compound & space group & system & experiment & method & average volume per atom [Å³ per atom] \\
\hline
tetrarooseveltite (bismuth(III) arsenate) & - & - & volume = 12.58 Å³/atom (diffraction) & HSE06 & 12.6 \\
cubic DyMgNi$_{4}$ & F$\bar{4}$3m & - & - & r2SCAN & 13.8 \\
Sc10C3O8 & R-3m & - & - & r2SCAN & 11.7 \\
orthorhombic CaZnS$_{2}$ & Pna2$_{1}$ & - & - & r2SCAN & 21.2 \\
tetragonal GdZr$_{6}$WO$_{16}$ & I422 & - & - & r2SCAN & 11.3 \\
tetragonal Nb$_{5}$Ge$_{3}$ & - & - & - & r2SCAN & 16.8 \\
CuIrTe4 & R-3 & no spin & - & r²SCAN+rVV10 & 23.3 \\
orthorhombic Ti$_{2}$CrCo$_{3}$Sb$_{3}$ & Imm2 & - & - & PBEsol & 16.2 \\